{"formula": "AlGaP2", "sg": "#156", "case": "under an applied pressure of 2 GPa", "xc": "SevenNet-l3i5+D3(BJ) (machine-learned potential)", "minimum optical phonon frequency ω_min at the Γ point (imaginary modes negative) [cm-1]": 93.50}
{"formula": "Cd2ZnCl6", "sg": "C2/m", "xc": "PBE+D3(BJ)", "remark": "doubtful", "hole effective mass (harmonic mean over directions) [m_e]": 2.193}
{"formula": "Ru2GeSi", "sg": "#31", "case": "+1% equibiaxial strain in (001)", "xc": "PBEsol", "lattice parameter a [Å]": 3.004, "cell length b [Å]": 5.920, "length of lattice vector c [Å]": 6.317, "mass density [g/cm^3]": 8.953, "average nearest-neighbor distance ⟨dNN⟩ [Å]": 2.466, "minimum distance from Ru to its nearest neighbors [Å]": 2.447}
{"formula": "Ni5PdFeMn", "sg": "#38", "xc": "MACE-MPA-0 (machine-learned potential)", "minimum optical phonon frequency ω_min at the Γ point (imaginary modes negative) [cm-1]": 131.9}
{"formula": "Sn2W", "sg": "#180", "xc": "r2SCAN", "calculated direct band gap [eV]": 0.531}
{"formula": "Nb4CN3", "sg": "#156", "case": "-2.25% equibiaxial strain in (0001)", "xc": "PET-MAD-S 1.6 (machine-learned potential)", "V/N [Å^3/atom]": 13.3}
{"formula": "AgCo3", "sg": "#47", "xc": "PBEsol", "V/N [Å^3/atom]": 12.1}
{"formula": "GaBaGeH", "sg": "#156", "xc": "r2SCAN", "elastic stiffness constant C33 [GPa]": 68.75, "elastic stiffness constant C44 [GPa]": 40.31, "ν (Hill average)": 0.187, "longitudinal sound velocity vl (polycrystalline) [km s⁻¹]": 4.310, "polycrystalline transverse sound velocity [km s⁻¹]": 2.675, "Debye temperature from elastic constants [K]": 315.9}
{"formula": "TaVCN", "sg": "#156", "xc": "PBEsol", "density of states within about 0.2 eV of the Fermi energy [states/eV per atom]": 0.658, "mean magnitude of the group velocity on the Fermi surface [10⁵ m/s]": 2.905}
{"formula": "GeSiO4", "sg": "#187", "case": "keeping the HfSiO4 lattice", "xc": "PBEsol", "average nearest-neighbor distance ⟨dNN⟩ [Å]": 1.750, "mean Ge-site bond distance (CN = 4) [Å]": 1.852}
{"formula": "Al4P3As", "sg": "#8", "xc": "PBE", "minimum distance from P to its nearest neighbors [Å]": 2.375, "longest P bond length in the first coordination shell [Å]": 2.402}
{"formula": "Ta2Ba2O7", "sg": "#227", "xc": "PBE", "bulk modulus B [GPa]": 153}
{"formula": "Cr2GeO4F2", "sg": "Pnma", "xc": "vdW-DF-C09", "remark": "not the ground state", "net magnetic moment μ [μB per atom]": 0.67}
{"formula": "alpha-samarium metaborate", "xc": "PBEsol", "net magnetic moment μ [μB per atom]": 0.50}
{"formula": "molybdenum(IV) selenide (MoSe2)", "case": "2D form, biaxial in-plane strain ε = +3%", "xc": "PBE", "average nearest-neighbor distance ⟨dNN⟩ [Å]": 2.565, "vertical distance between the top and bottom atoms [Å]": 3.683, "minimum distance from Se to its nearest neighbors [Å]": 2.526, "longest Se bond length in the first coordination shell [Å]": 2.697}
{"formula": "AlFeY2O6", "sg": "#123", "xc": "PET-OMat-S (machine-learned potential)", "remark": "without LO-TO splitting", "ω_max(Γ) [cm-1]": 810}
{"formula": "awaruite (Ni3Fe)", "xc": "PBEsol", "minimum optical phonon frequency ω_min at the Γ point (imaginary modes negative) [cm-1]": 208.9}
{"formula": "Hf3ZrO8", "sg": "P-4m2", "case": "+1.6% biaxial strain in the (100) plane", "xc": "PBEsol", "V/N [Å^3/atom]": 11.2}
{"formula": "Al6Se5S", "case": "2D form", "xc": "HSE06@PBE", "calculated band gap [eV]": 2.70}
{"formula": "PtNi3", "sg": "#221", "case": "keeping the Ni3Fe lattice", "xc": "PBE", "density of states within about 0.2 eV of the Fermi energy [states/eV per atom]": 1.547, "near-EF spin polarization [%]": -59.75, "modulus of rigidity (Hill average) [GPa]": 124.7, "modulus of elasticity (Hill average) [GPa]": 331.1, "elastic stiffness constant C11 [GPa]": 418.3, "elastic stiffness constant C12 [GPa]": 270.8}
{"formula": "LiBr", "sg": "I4/mmm", "xc": "r²SCAN+rVV10", "V/N [Å^3/atom]": 23.9, "experiment": "LiBr (Fm-3m): volume = 20.81 Å³/atom (diffraction)"}
{"formula": "NbSSe", "sg": "#187", "case": "-1.5% equibiaxial strain in (0001)", "xc": "PBE+D3(BJ)", "remark": "doubtful", "density of states within about 0.4 eV of the Fermi energy [states/eV per atom]": 0.687}
{"formula": "B2PAs", "sg": "#115", "xc": "PBEsol", "bulk modulus B [GPa]": 155}
{"formula": "V6PtSi", "sg": "Pm-3", "xc": "PET-OMat-S (machine-learned potential)", "formation energy from the elements [eV atom⁻¹]": -0.46}
{"formula": "Ga3N2Sb", "sg": "#156", "case": "+0.75% equibiaxial strain in (0001)", "xc": "r²SCAN+rVV10", "remark": "doubtful: the k-mesh, or the interpolation on it, may be too coarse", "density of states within about 0.2 eV of the Fermi energy [states/eV per atom]": 0.172}
{"formula": "VHfSiGe", "sg": "#25", "xc": "PBE", "formation energy from the elements [eV atom⁻¹]": -0.25}
{"formula": "ZnSc2O4", "sg": "Fd-3m", "case": "+2% biaxial strain in the (001) plane, other dimensions held", "xc": "rev-vdW-DF2", "calculated band gap [eV]": 2.95}
{"formula": "In2YN3", "sg": "#15", "case": "-4.5% equibiaxial strain in (001)", "xc": "r2SCAN", "remark": "doubtful", "hole effective mass (harmonic mean over directions) [m_e]": 0.707}
{"formula": "VTiO3", "sg": "#148", "xc": "PBEsol", "largest local magnetic moment (spin contribution) [Bohr magnetons]": 1.817}
{"formula": "ZrSiC2", "sg": "P63mc", "xc": "HSE06@PBE", "calculated band gap [eV]": 1.63}
{"formula": "NbTaC2", "sg": "#156", "case": "keeping the TaNbN2 lattice", "xc": "PBE", "average nearest-neighbor distance ⟨dNN⟩ [Å]": 2.052, "mean C-site bond distance (CN = 4) [Å]": 2.065}
{"formula": "Al3NiPt", "sg": "#156", "case": "-1% equibiaxial strain in (11-20)", "xc": "PET-OMat-S (machine-learned potential)", "strain energy per atom [meV atom⁻¹]": 2.614, "average in-plane normal stress (+ tensile, − compressive) [GPa]": -2.827}